Computed values

orthorhombic InBiBa2Se5 in No. 36 by HSE -> theoretical smallest valence-to-conduction band separation at the same k-point 2.16 eV
antifluorite Mg2Ge, r2SCAN-optimized structure by an optimally tuned hybrid with spin-orbit coupling -> theoretical smallest valence-to-conduction band separation at the same k-point 1.61 eV [measured: smallest direct gap = 1.64 eV (antifluorite, E0 transition at k = 0, tentative assignment, electroreflectance)]
monoclinic Zn2MoO7Se in No. 4 by vdW-DF-cx -> theoretical smallest valence-to-conduction band separation at the same k-point 3.63 eV
spinel ZnFe2O4 in Fd-3m by BEEF-vdW -> theoretical smallest valence-to-conduction band separation at the same k-point 0.58 eV [measured: smallest direct gap = 2.33 eV (spinel, ceramic, optical, partially inverted spinel, diffuse reflectance)]
YVO4 in I41/amd by HSE06+D3 -> theoretical smallest valence-to-conduction band separation at the same k-point 4.61 eV [measured: band gap = 3.8 eV (zircon, single crystal, optical absorption and reflectance)]
tetragonal ThOTe in No. 129 by B3LYP (remark: it relaxed far from the starting structure) -> theoretical smallest valence-to-conduction band separation at the same k-point 2.17 eV [measured: optical gap = 1.45 eV (at an unstated temperature, by optical absorption, on a single crystal)]
K2CrO4 in Pnma by HSE06+D3 -> theoretical smallest valence-to-conduction band separation at the same k-point 4.67 eV
Tl2Te3 in Cc by r2SCAN+rVV10 -> theoretical smallest valence-to-conduction band separation at the same k-point 0.86 eV [measured: Tl2Te3 (C2/c): band gap = 0.68 eV]
CsYZnSe3 in Cmcm, on the r2SCAN+rVV10 structure by DD-r2SCANH with spin-orbit coupling -> theoretical smallest valence-to-conduction band separation at the same k-point 3.70 eV [measured: band gap = 2.41 eV ((010) face, optical)]
GaN, r2SCAN-optimized structure by HISS -> theoretical smallest valence-to-conduction band separation at the same k-point 4.05 eV [measured: band gap = 3.45 eV (wurtzite, 298 K)]
tetragonal InNaTe2 in No. 140, at the r2SCAN+rVV10 geometry by G₀W₀@PBE -> theoretical smallest valence-to-conduction band separation at the same k-point 1.67 eV
beta-Ga2Se3, r2SCAN-optimized structure by LC-ωPBE -> theoretical smallest valence-to-conduction band separation at the same k-point 6.71 eV [measured: band gap = 2.28 eV (optical absorption edge)]
CdEr2S4 spinel, r2SCAN-optimized structure by G₀W₀@PBE (remark: 4f levels left out) -> theoretical smallest valence-to-conduction band separation at the same k-point 2.42 eV [measured: band gap = 1.8 eV (spinel)]
o-SiP, at the r2SCAN+rVV10 geometry by G₀W₀@r2SCAN -> theoretical smallest valence-to-conduction band separation at the same k-point 2.26 eV [measured: band gap = 1.71 eV]
orthorhombic AuCdCsS2 in No. 67, at the r2SCAN+rVV10 geometry by PBEsol-1/2 -> theoretical smallest valence-to-conduction band separation at the same k-point 3.52 eV
CsGeB3O7 in Pna21, on the r2SCAN structure by CAM-B3LYP -> theoretical smallest valence-to-conduction band separation at the same k-point 9.90 eV [measured: band gap = 5.76 eV]
monoclinic AlI3 in No. 14 by B3LYP (remark: it relaxed far from the starting structure) -> theoretical smallest valence-to-conduction band separation at the same k-point 4.74 eV
Be3Al2Si6O18 in P6/mcc by vdW-DF2 -> theoretical smallest valence-to-conduction band separation at the same k-point 4.90 eV [measured: band gap = 8.9 eV (single crystal, 300 K, estimate from VUV reflection and luminescence excitation spectra)]
tetragonal OsO2 in No. 136 by r2SCANh -> theoretical smallest valence-to-conduction band separation at the same k-point 0.27 eV
trigonal Rb3Sb2Br9 in No. 164, at the r2SCAN+rVV10 geometry by r2SCAN0 -> theoretical smallest valence-to-conduction band separation at the same k-point 3.09 eV [measured: optical gap = 2.48 eV (at an unstated temperature)]
tetragonal Fe2SrAs2 in No. 139 by PBE0 -> theoretical smallest valence-to-conduction band separation at the same k-point 1.32 eV
orthorhombic Pb3B3O10N in No. 62, r2SCAN-optimized structure by G₀W₀@PBE -> theoretical smallest valence-to-conduction band separation at the same k-point 5.57 eV
wurtzite AlN in P63mc by MS2 -> theoretical smallest valence-to-conduction band separation at the same k-point 4.65 eV [measured: band gap = 6.2 eV (adamantine, 300 K)]
scheelite GdLiF4 by LAK -> theoretical smallest valence-to-conduction band separation at the same k-point 7.39 eV